Computed values

[r²SCAN+rVV10] Ge9As2Te9 (R3m): crystal density = 5.89 g/cm3, E_hull (compound itself excluded from the hull) = 16 meV per atom, crystal binding energy relative to isolated atoms = 3.31 eV per atom, N(EF) = 0.08 per eV per atom
[r2SCAN] cubic LaNi4Sb12 (Im-3): B0 = 79 GPa
[rev-vdW-DF2] trigonal Lu2O2Se (lutetium oxyselenide) (P-3m1): crystal density = 9.40 g/cm3, E_hull (compound itself excluded from the hull) = -74 meV per atom
[r2SCAN] monoclinic Ba4Cu3MoO12 (C2/m): atomic volume = 13.2 A^3/atom
[r2SCAN] orthorhombic Fe2MgS4Y (Ima2): ΔEf = -1.20 eV per atom
[r²SCAN+rVV10] orthorhombic I6MgNb (F222): atomic volume = 36.4 A^3/atom
[PBE] trigonal B2C2Mg (P-3m1): atomic volume = 7.5 A^3/atom
[r2SCAN] tetragonal LiPdS (P4/nmm): ΔEf = -0.63 eV per atom
[r²SCAN+rVV10] orthorhombic ZrCl3 (zirconium trichloride) (Cmcm): atomic volume = 23.9 A^3/atom; vs lab value: ZrCl3 (C2/m): volume = 40.84 Å³/atom (diffraction)
[r²SCAN+rVV10] tetragonal Eu4OSb2 (I4/mmm): maximum local magnetic moment = 6.81 μ_B, μ_0M_s = 1.67 T, absolute value of the spin polarization at EF = 99 %, energy gain of the FM state over the most stable alternative spin configuration = 6 meV per magnetic atom
[PBE] CuNi4O5 (I4/m): atomic volume = 9.4 A^3/atom
[r2SCAN] tetragonal B2CrGaW4 (I4/mcm): magnetization M = 0.00 μ_B/atom
[r²SCAN+D4] tetragonal AlOF (aluminum oxyfluoride) (I41md): crystal density = 3.39 g/cm3, E_hull (compound itself excluded from the hull) = 163 meV per atom
[PBE] chalcopyrite-type N2NaP: ΔEf = -0.61 eV per atom
[r2SCAN] rhombohedral BeMnSb (R3m): crystal density = 5.89 g/cm3, E_hull (compound itself excluded from the hull) = 342 meV per atom, crystal binding energy relative to isolated atoms = 3.04 eV per atom, N(EF) = 0.22 per eV per atom
[PBEsol] Ti3Fe2Co2Sn (R-3m): magnetization M = 0.25 μ_B/atom